DFT results

formula, space group, system, experiment, method, remark, result
Pb₂Ir₃La, P6/mmm, -, -, DFT-PBEsol, -, lowest optical phonon at the zone centre (negative if imaginary) -68.81 cm⁻¹
GaLiGe, P6₃mc, ε_biax = +2% in the (0001) plane, unstrained GaLiGe (P63mc): volume 17.07 Å³/atom (diffraction), DFT-PBEsol, -, volume 17.8 Å³/atom
NiPtSi, F4̄3m, ε_biax = +3% in the (110) plane, -, DFT-PBE, -, density of states within about 0.2 eV of the Fermi level 0.453 states/eV per atom; mean Fermi velocity 6.173 10⁵ m/s
AlFe₃Si, Pm3̄m, -, -, DFT (LDA), doubtful, density of states within about 0.2 eV of the Fermi level 0.994 states/eV per atom; spin polarisation near the Fermi level -17.96 %
ScAlO₃, P3m1, -, -, DFT (LDA), -, calculated smallest direct gap 3.768 eV
Nb2AsP, Imm2, -2.25% biaxial strain in the (001) plane, -, DFT-PBEsol, -, volume 16.3 Å³/atom
Pt₃TaS₂Se₆, Pm, ε_biax = -2% in the (010) plane, -, PBE+D3(BJ), doubtful, density of states within about 0.4 eV of the Fermi level 0.272 states/eV per atom
Ge₃N₄ (germanium nitride), P31c, -, -, DFT-PBEsol, -, volume 12.4 Å³/atom
YLiS₂, R3̄m, -, -, HSE06@PBE, -, calculated band gap 3.03 eV
Al₂YLaO₆, I4̄2m, pressurized to 4.5 GPa, -, DFT-PBEsol, -, hole mass (harmonic mean over directions) 1.039 m_e
beta-Sn3N4, P63/m, -, "Sn3N4 (Fd-3m): bulk modulus 158 GPa (powder, high-pressure X-ray diffraction in argon)", PET-MAD-S 1.6 (machine-learned potential), -, bulk modulus 116 GPa
In4PSb3, Cm, +0.8% biaxial strain in the (010) plane, -, DFT-PBEsol, -, lattice constant a 15.03 Å; lattice constant b 4.471 Å; lattice constant c 7.853 Å; density 5.470 g/cm³; mean distance to the nearest neighbour 2.696 Å; shortest distance from In to its first shell of neighbours 2.568 Å
NbTi₆N₇, R3̄m, pressurized to 3 GPa, -, DFT-r2SCAN, -, volume 9.6 Å³/atom
Mo2S3Se, P-3m1, +3% biaxial strain in the (0001) plane, -, HSE06@PBE, -, calculated smallest direct gap 1.843 eV
Mg5In, P-62m, +0.75% uniaxial strain along [0001], -, SCAN, doubtful, density of states within about 0.2 eV of the Fermi level 0.446 states/eV per atom
Ni₂Ru₃, P4/mmm, -, -, SevenNet-0 (machine-learned potential), -, formation energy 0.13 eV/atom
CuZnS2, Pmc21, -2.25% uniaxial strain along [100], -, PBE+D3, -, density of states within about 0.2 eV of the Fermi level 0.629 states/eV per atom
Sn₆AgCuAu₄, P3m1, -, -, DFT-PBE, -, density of states within about 0.4 eV of the Fermi level 0.339 states/eV per atom
GaAl3N4, Cm, -1% biaxial strain in the (001) plane, -, PET-MAD-S 1.6 (machine-learned potential), -, volume 10.5 Å³/atom
O3-lithium cobalt oxide, -, ε_biax = -1.5% in the (112̄0) plane, -, BLYP, -, electron effective mass 1.53 m_e
TiMg₂GeO₆, R3, -, -, rigid-ion Morse (force field), -, shear modulus (Hill average) 84.62 GPa; Young's modulus (Hill average) 218.7 GPa; elastic constant C11 349.7 GPa; elastic constant C12 136.4 GPa; elastic constant C13 85.56 GPa; elastic constant C33 284.1 GPa
Al₃As₂Sb, I4̄m2, -1.5% strain applied along the [001] axis, -, AM05, -, "hole mass (harmonic mean over directions) 0.211 m_e; energy relative to the unstrained cell 1.115 meV/atom; uniaxial stress, positive in tension -0.917 GPa"
SiO2, P6222, +3% biaxial strain in the (10-10) plane, unstrained SiO2 (P6222): volume 13.23 Å³/atom (diffraction), DFT-PBE, -, volume 14.4 Å³/atom
LuHg, Pm-3m, on the lattice of LuAu, -, DFT-PBE, -, elastic Debye temperature 192.7 K
BiCd₂, P6₃/mmc, pressurized to 6 GPa, -, SevenNet-0 (machine-learned potential), -, volume 24.3 Å³/atom
KClF₄ (potassium tetrafluorochlorate), I4/mcm, -, -, DFT-r2SCAN, -, formation energy -1.57 eV/atom
Zn₂Cd₂MgTe₅, R3m, -, -, MACE-MPA-0 (machine-learned potential), -, lowest optical phonon at the zone centre (negative if imaginary) 21.41 cm⁻¹
Ti₄CN₃, Cmmm, -, -, DFT-r2SCAN, -, volume 9.7 Å³/atom
ZnSiN2, P3m1, -1.6% uniaxial strain along [1-100], -, DFT-PBEsol, -, lattice constant a 3.012 Å; lattice constant c 5.222 Å; density 4.864 g/cm³; mean distance to the nearest neighbour 1.774 Å; shortest distance from Zn to its first shell of neighbours 1.933 Å; longest distance from Zn to its first shell of neighbours 2.080 Å
HfTiO₄ (hafnium titanate), I4̄m2, ε_biax = -1% in the (001) plane, -, DFT-PBEsol, -, strain normal to the (001) plane 1.410 %
Hg4S3Se, Pm, -, -, DFT-r2SCAN, -, volume 27.0 Å³/atom
rock-salt vanadium nitride, -, at the lattice parameters of VO, -, DFT-PBEsol, -, mean distance to the nearest neighbour 2.065 Å; mean distance from the N site to its 6 nearest neighbours 2.065 Å